Crystal; Symmetry; System; Theory; Result; lab value
Hf3Co6B3Si2Ge; Fmm2; -0.75% biaxial strain in the (001) plane; r²SCAN; "lattice constant a 5.041 Å; lattice constant b 15.13 Å; lattice constant c 9.099 Å; density 10.05 g/cm³; mean distance to the nearest neighbour 2.202 Å; shortest distance from Hf to its first shell of neighbours 2.675 Å"; -
La5V2O12; C2/m; spins ferromagnetic; r²SCAN; "lattice constant a 12.76 Å; lattice constant b 5.948 Å; lattice constant c 7.786 Å; density 5.824 g/cm³; mean distance to the nearest neighbour 2.139 Å; β of the conventional cell 107.5 °"; -
ordered LaAs0.5Sb0.5; R-3m; -; PBEsol; "lattice constant a 4.426 Å; lattice constant c 21.88 Å; density 6.369 g/cm³; mean distance to the nearest neighbour 3.108 Å"; -
MoP2; Cmc21; +1.5% uniaxial strain along [100]; r²SCAN; "lattice constant a 3.210 Å; lattice constant b 11.17 Å; lattice constant c 4.981 Å; density 5.873 g/cm³; mean distance to the nearest neighbour 2.269 Å; shortest distance from P to its first shell of neighbours 2.159 Å"; MoP2 (Cmc21): a = 3.145, b = 11.184, c = 4.984 Å (X-ray powder diffraction, on the paper's own axes)